Computed values

rubidium tetrabromopalladate (Rb2PdBr4) (space group No. 64) by HSE => calculated minimum direct band gap 1.32 eV
CrF3 (space group R-3c) by r2SCAN+U => calculated minimum direct band gap 3.56 eV
Br6MnV2 (space group No. 34) by r2SCAN+rVV10 => calculated minimum direct band gap 2.02 eV
CuScSrTe3 (space group No. 63) by r2SCAN+rVV10 => calculated minimum direct band gap 0.72 eV
KTlO (space group C2/m) by GGA-PBE => calculated minimum direct band gap 1.62 eV
defect chalcopyrite zinc thiogallate by HSE => calculated minimum direct band gap 3.54 eV
BaI3Tl (space group No. 62) by HSE => calculated minimum direct band gap 3.60 eV
NbS4Tl3 (space group No. 217) by HSE => calculated minimum direct band gap 3.26 eV [expt.: optical gap 2.5 eV (optical transmittance edge)]
AsBaLiP6 (space group No. 2) by HSE => calculated minimum direct band gap 2.35 eV
BaF6HgPb (space group No. 156) by HSE => calculated minimum direct band gap 4.76 eV
Mn2HfMoO6 (space group R3) by r2SCAN+U => calculated minimum direct band gap 1.40 eV
Cl6K2NbV (space group No. 12) by r2SCAN+U => calculated minimum direct band gap 2.04 eV
ordered In0.4Al0.6Sb0.2As0.8 (space group No. 5) by HSE => calculated minimum direct band gap 1.67 eV
CuNiO2 (space group C2/m) by HSE => calculated minimum direct band gap 3.48 eV
Cs2Pt3Ra2 (space group No. 199) by HSE => calculated minimum direct band gap 1.42 eV
Au3KS2 (space group No. 166) by HSEsol => calculated minimum direct band gap 2.18 eV, ρ 6.05 g/cm³
AsOsTe (space group No. 4) by HSE => calculated minimum direct band gap 1.95 eV
Cl4MnRb (space group No. 148) by r2SCAN+U => calculated minimum direct band gap 1.21 eV
Ca6F40GeTi6 (space group No. 12) by HSE => calculated minimum direct band gap 6.64 eV, ρ 2.32 g/cm³
B5Ba2ClO9 (space group No. 9) by r²SCAN => calculated minimum direct band gap 5.56 eV [expt.: B5Ba2ClO9 (Pnn2): optical gap 6.56 eV (powder, 300 K, UV-vis-NIR diffuse reflectance)]
rhombohedral lanthanum ferrite by PBE+U => calculated minimum direct band gap 2.18 eV
CsCu3TiS4 (space group P21/m) by HSE => calculated minimum direct band gap 2.80 eV
2H-germanium by HSE => calculated minimum direct band gap 0.42 eV
Cs2AgBiCl6 (space group P4/mmm) by HSEsol => calculated minimum direct band gap 0.38 eV, ρ 4.13 g/cm³, E_hull (compound itself excluded from the hull) 60 meV per atom
calcium carbide (CaC2) (space group No. 12) by HSE => calculated minimum direct band gap 4.24 eV
CsS (space group Immm) by HSE => calculated minimum direct band gap 2.92 eV
BaCs2F4 (space group No. 62) by r2SCAN+rVV10 => calculated minimum direct band gap 5.25 eV
lead manganite (PbMnO3) (space group No. 62) by r²SCAN => calculated minimum direct band gap 2.33 eV
CaSe3Th (space group No. 148) by HSE => calculated minimum direct band gap 3.45 eV
N2STh2 (space group No. 164) by HSE => calculated minimum direct band gap 2.62 eV
B2LiO3 (space group No. 2) by HSE => calculated minimum direct band gap 4.31 eV
ordered Ba0.5Sr0.5ZrO3 (space group No. 123) by HSE => calculated minimum direct band gap 5.12 eV